compound & space group & case & measured & functional & remark & calculated band gap [eV] \\
\hline
Sn2STe & Cm & -3% uniaxial strain along [100], other dimensions held & - & HSE06 & - & 0.0 \\
Rb3As5O9 & P31m & - & - & HSE06@PBE & - & 4.2 \\
ilmenite-type NiTiO$_3$ & - & - & - & AM05 & - & 0.6 \\
CeHfO$_4$ & C2/c & - & - & PBEsol & - & 1.9 \\
Ru2Co2PdNi3 & Pmm2 & - & - & LDA (VWN) & - & 0.0 \\
CuMn$_4$O$_8$ & R$\bar{3}$m & - & - & PBEsol & - & 0.0 \\
Ta$_2$Nb$_2$V$_3$N$_7$ & C2/m & +2.4% (001) biaxial strain, out-of-plane dimension fixed & - & r2SCAN & - & 0.0 \\
PbSiN$_2$ & P3m1 & +1% (0001) biaxial strain, out-of-plane dimension fixed & - & HSE06@PBE & - & 1.5 \\
NbFeSb & F-43m & +3% uniaxial strain along [001] & unstrained NbFeSb (F-43m): band gap 0.51 eV (at an unstated temperature, from high-temperature transport measurements) & PBEsol & - & 0.4 \\
GaP & P$\bar{6}$m2 & 1.5 GPa & GaP (zincblende, F-43m) at ambient pressure: band gap 2.27 eV (300 K) & HSE06 & - & 1.5 \\
ThCoZn$_4$ & Cmcm & - & - & r2SCAN & - & 0.0 \\
tetragonal WO$_3$ & P4/nmm & +1.5% biaxial strain parallel to (001) & unstrained WO3 (γ, monoclinic I): band gap 2.6 eV (298 K) & HSE06@PBE & - & 2.2 \\
CoNi2Si6 & Immm & - & - & r2SCAN+rVV10 & - & 0.0 \\
delafossite AgAlO$_2$ & R$\bar{3}$m & uniaxial strain ε = -3.6% along [0001] & unstrained AgAlO2 (3-layer polytype, R-3m): band gap 3.2 eV (powder, diffuse reflectance) & PBE & - & 1.9 \\
Rb2Cs2PBr & R-3m & - & - & r2SCAN & doubtful: the gap is so narrow that the bands may be crossed or inverted & 0.1 \\
KSrZrNbO$_6$ & P4/nmm & - & - & HSE06@PBE & - & 3.0 \\
MoCrC$_2$Te$_2$ & P2/m & - & - & r2SCAN & - & 0.0 \\
arsenopyrite-type RuSbS & - & uniaxial strain ε = -0.75% along [010] & - & GLLB-SC & - & 1.4 \\
Ni$_3$Sn$_2$Sb$_2$ & Cm & +3% biaxial strain parallel to (001) & - & PBEsol & - & 0.0 \\
Cu2HgSiTe4 & C2 & - & - & LDA & - & 0.3 \\
1T-HfSe$_2$ & P$\bar{3}$m1 & +3% biaxial strain parallel to (0001) & unstrained HfSe2 (1T octahedral layered, P-3m1): band gap 1.13 eV & GW (G₀W₀@PBEsol) & - & 1.0 \\
NaCl-type CdS & - & +4.5% biaxial strain parallel to (001) & unstrained CdS (phase not stated): band gap 2.42 eV (direct, bulk) & LDA (VWN) & - & 0.0 \\
NbS2Cl2 & C2/m & -2.4% uniaxial strain along [100] & unstrained NbS2Cl2 (C2/m): band gap 1.89 eV (single crystal, 298 K, indirect, optical absorption) & GW (G₀W₀@PBE) & - & 2.6 \\
SrBa$_2$F$_6$ & P$\bar{3}$m1 & - & - & optB88-vdW & - & 6.7 \\
In$_5$BSbPAs$_4$ & Pm & - & - & LDA & - & 0.0 \\
Li$_2$GeMoO$_6$ & R$\bar{3}$ & 4 GPa & - & PBEsol & - & 2.4 \\
NiTe & P6$_3$/mmc & at the lattice parameters of TiTe & - & PBEsol & - & 0.0 \\
In$_8$Te$_4$Se$_3$S & - & 2D sheet, biaxial strain ε$_∥$ = +3% & - & PBEsol & - & 1.0 \\
InBr & Pm$\bar{3}$m & - & InBr (Cmcm): band gap 2.13 eV (single crystal, 2 K, wavelength-modulated absorption) & HSE06 & - & 1.7 \\
In$_2$ClBr & - & 2D sheet & - & WC & - & 2.4 \\
NaBiZr$_2$O$_6$ & P4mm & at the lattice parameters of NaBiTi$_2$O$_6$ & - & HSE06 & - & 3.9 \\
PbZrO3 & Pm-3m & at 5 GPa & - & HSE06@PBE & - & 3.5 \\